Calculated properties

formula	space group	system	experiment	method	remark	result
spinel Y₂CdS₄	Fd3̄m	(1 0 0) surface	-	r2SCAN+rVV10	-	E_surf 0.80 J/m2
MgAgAs-type LuAuSn	-	-	volume = 23.58 Å³/atom (diffraction)	r2SCAN+rVV10	-	mean atomic volume 23.7 Å³ per atom
PtB₂S₂	P2₁/c	-	-	DFT-r2SCAN	-	ΔE_f -0.15 eV atom⁻¹
La₃Ga	Pm3̄m	(1 1 0) surface	-	DFT-PBE	-	E_surf 0.77 J/m2
Ni4Sb	C2/m	-	-	DFT-r2SCAN	the magnetic order is undecided	magnetic moment 0.12 μ_B/atom
Ta₆CN₂	P3̄1m	(101̄0) surface	-	DFT-r2SCAN	-	E_surf 3.03 J/m2
Cs3Cd2Cl7	I4/mmm	-	-	DFT-r2SCAN	-	magnetic moment 0.00 μ_B/atom
Si:B (N_B = 10^19.23 cm⁻³, T_growth = 1200 °C)	-	-	-	VASP (PBEsol with hybrid band edges)	-	log₁₀ of the valence-band hole concentration in cm⁻³ 19.23; acceptor ionization energy 0.0274 eV; solid solubility as log10(atoms/cm³) 19.95; dopant chemical potential relative to saturation -0.347 eV